half-Heusler LuPtBi
functional: GGA-PBE
lattice parameter a: 6.680 Å
expt.: a = 6.578 Å (single crystal, X-ray diffraction)

thallium monochloride (Pm-3m)
functional: B3LYP
remark: negative for an imaginary frequency, so the structure is unstable in this method; without LO-TO splitting
highest Γ-point phonon frequency: -30 cm⁻¹
expt.: zone-centre TO phonon 63.71 cm⁻¹

tetraboron carbide (Cm)
functional: r2SCANh
calculated band gap: 3.8 eV
expt.: B4C (rhombohedral, R-3m): band gap 2.1 eV (298 K, listed as direct)

monoclinic Fe₄Al₁₃
functional: LAK
remark: in its own antiferromagnetic order
magnetic moment per atom: 0.0 μ_B/atom

alunite (KAl₃(SO₄)₂(OH)₆)
functional: PBE+D3
E_f: -1.9 eV atom⁻¹
expt.: formation enthalpy -5169.7 kJ/mol (298.15 K)

reedmergnerite (NaSi₃BO₈)
functional: revPBE, Reuss's bound, as under hydrostatic pressure
bulk modulus B: 56 GPa
expt.: bulk modulus 69 GPa (reedmergnerite, single crystal, high-pressure X-ray diffraction)

Heusler Pd2HfAl (Fm-3m)
functional: rVV10
lattice parameter a: 6.463 Å
expt.: a = 6.37 Å (L2_1, polycrystal, powder XRD Rietveld)

cobalt diphosphide (P2₁/c)
functional: PBE0
E_f: -0.5 eV atom⁻¹

Ca₅(BO₃)₃F (Cm), on the r2SCAN structure
functional: mTASK
calculated smallest direct gap: 7.55 eV

Pb₃Bi₂S₆ (Cmcm)
functional: vdW-DF-cx
E_f: -0.5 eV atom⁻¹

W5B21 (P63/m)
functional: rVV10
bulk modulus B: 279 GPa

B1 lead monoselenide
functional: BEEF-vdW, with its ensemble's spread
E_f: -0.6 eV atom⁻¹
expt.: formation enthalpy -23.8 kcal/mol (NaCl type, 298 K)

C15 ScIr₂
functional: GGA-PBE
volume per atom: 17 Å3/atom
expt.: volume 16.53 Å³/atom (diffraction)

zirconium triselenide (P2₁/m), on the r2SCAN+rVV10 structure
functional: mTASK
calculated band gap: 1.1 eV
expt.: optical gap 1.2 eV (ZrSe3 type, optical absorption)

Li2WO3(TeO3) (P21/c)
functional: r2SCAN+D3
lattice parameter a: 5.366 Å
cell parameter along the b axis: 12.825 Å
lattice parameter c: 8.460 Å
angle between the a and c axes: 124.90 degrees

lithium indium disulfide (Pna2₁), on the r2SCAN structure
functional: GLLB-SC
calculated smallest direct gap: 4.06 eV
expt.: band gap 3.56 eV (298 K)